First-principles data

Ge2Sb2SeTe4 in Cm ((010) in-plane biaxial strain of -4.5%) was studied in PBEsol, where its longest Sb–X distance (X = first-shell neighbor) equals 3.047 Å and its perpendicular strain ε⊥ along the (010) normal equals 0.947 %.
SbGaAlP3 in P3m1 was studied in PET-OMat-S (machine-learned potential), where its elastic stiffness constant C11 equals 97.49 GPa, its elastic stiffness constant C12 equals 42.03 GPa, its elastic stiffness constant C13 equals 24.73 GPa, its elastic stiffness constant C33 equals 88.13 GPa and its elastic stiffness constant C44 equals -15.78 GPa.
La3FeAl2O9 in P4/mmm was studied in revPBE (remark: doubtful), where its maximum local spin moment equals 2.067 μ_B.
Within EAM (force field), D022 TaAl3 in I4/mmm (-1% uniaxial strain along [001]) is found to have a lowest zone-center optical phonon frequency (negative if imaginary) of 114.7 cm⁻¹.
Ti6CN5 in C2/m ((100) in-plane biaxial strain of +0.75%) was studied in GFN1-xTB (tight binding), where its E_strain equals 1.473 meV per atom and its half-trace of the in-plane stress tensor (compression negative) equals 3.018 GPa.
Within r2SCAN, In8O8STe3 in P4/mmm is found to have a density of states N(E) averaged over approximately EF ± 0.4 eV of 0.162 states/eV per atom.
Ti2PbCN2 in P3m1 was studied in PBEsol, where its mean atomic volume equals 12.2 Å3/atom.
Ga2PAs in P-4m2 was studied in r2SCAN, where its mean atomic volume equals 21.5 Å3/atom.
Fe2PtNi5 in Pmmm ((001) in-plane biaxial strain of -2%) was studied in PBE, where its density of states N(E) averaged over approximately EF ± 0.2 eV equals 0.821 states/eV per atom, its degree of spin polarisation around EF equals -58.03 %, its maximum local spin moment equals 2.946 μ_B, its E_strain equals 8.514 meV per atom and its half-trace of the in-plane stress tensor (compression negative) equals -5.744 GPa.
YZnFeO4 in R3m was studied in PBEsol, where its density of states N(E) averaged over approximately EF ± 0.2 eV equals 0.526 states/eV per atom, its degree of spin polarisation around EF equals 1.38 % and its maximum local spin moment equals 3.354 μ_B.
RbAgCl2 in P-3m1 (in the unit cell of RbAgBr2) was studied in PBE, where its average nearest-neighbor distance equals 3.099 Å and its average nearest-neighbor distance at the 3-coordinate Cl site equals 2.991 Å.
Within PBE, SnSi7C8 in R3m (ε_[0001] = -0.5%, uniaxial) is found to have a mean atomic volume of 11.1 Å3/atom.
Within LDA, corundum V2O3 in R-3c (+4.5% shear strain between [0001] and [1-100]) is found to have a maximum local spin moment of 0.963 μ_B. Measurements on unstrained V2O3 (R-3c) find an ordered moment of 1.2 μB (for V).
zirconium monocarbide (ZrC) in Fm-3m (in the unit cell of TaC) was studied in PBE, where its density of states N(E) averaged over approximately EF ± 0.2 eV equals 0.136 states/eV per atom, its arithmetic mean of the Voigt and Reuss shear moduli equals 224.4 GPa, its Young's modulus E in the Hill approximation equals 564.0 GPa, its elastic stiffness constant C12 equals 169.4 GPa, its elastic stiffness constant C44 equals 174.7 GPa and its polycrystalline Poisson's ratio ν (Hill average) equals 0.256. Measurements on unstrained ZrC (Fm-3m) find a shear modulus of 162 GPa, a C12 of 100 GPa (roughly, at room temperature, from phonon dispersion curves) and a C44 of 160 GPa (roughly, at room temperature, from phonon dispersion curves). Measurements on unstrained ZrC (face-centred cubic, Fm-3m) find a Young's modulus of 380 GPa (293 K) and a Poisson's ratio of 0.2.
rutile niobium dioxide in P42/mnm (P = 4 GPa) was studied in PBEsol, where its a-axis length equals 4.902 Å, its c-axis lattice parameter equals 2.867 Å, its density ρ equals 6.021 g cm⁻³, its average nearest-neighbor distance equals 1.999 Å and its average nearest-neighbor distance at the 6-coordinate Nb site equals 2.034 Å. In the lab, NbO2 (rutile type, P42/mnm) at ambient pressure shows a density of 5.9 g/cm³. In the lab, NbO2 (rutile, P42/mnm) at ambient pressure shows a = 4.846, c = 3.031 Å (high-temperature form).
ZrNiCu in P-62m (ε_[1-100] = -0.75%, uniaxial) was studied in PBE, where its a-axis length equals 6.725 Å, its c-axis lattice parameter equals 3.457 Å, its density ρ equals 7.821 g cm⁻³, its average nearest-neighbor distance equals 2.545 Å, its shortest bond length from Zr to its first coordination sphere equals 2.684 Å and its longest Zr–X distance (X = first-shell neighbor) equals 2.939 Å.
cassiterite (stannic oxide) was studied in PBEsol, where its mean atomic volume equals 12.7 Å3/atom. Measurements on it find a volume of 11.92 Å³/atom (diffraction).
Within MACE-MPA-0 (machine-learned potential), Pb4S2SeTe in R3m ((0001) in-plane biaxial strain of -3%) is found to have a mean atomic volume of 29.1 Å3/atom.
Within PBE, a 2D sheet of boron phosphide (BP) is found to have an ionization potential of 5.31 eV.
A 2D sheet of InGaSTe2 (in the unit cell of InSbSTe2) was studied in PBE, where its density of states N(E) averaged over approximately EF ± 0.2 eV equals 0.412 states/eV per atom.
ZrTaNb2N4 in P-6m2 was studied in AM05 (remark: doubtful: it includes the strain energy of another functional's geometry), where its enthalpy of formation equals -1.36 eV per atom.
Hf2TaNbC4 in Imm2 was studied in PBE, where its enthalpy of formation equals -0.84 eV per atom.
Within PBEsol, cubic SrRuO3 in Pm-3m is found to have a density ρ of 6.577 g cm⁻³, an average nearest-neighbor distance of 2.117 Å, an a-axis length of 3.910 Å and an average nearest-neighbor distance at the 6-coordinate Ru site of 1.955 Å. Experimentally, SrRuO3 (orthorhombic, Pnma) has a density of 6.484 g/cm³.
InGaSe2 in R3m (P = 6 GPa) was studied in SevenNet-0+D3(BJ) (machine-learned potential), where its lowest zone-center optical phonon frequency (negative if imaginary) equals 34.00 cm⁻¹.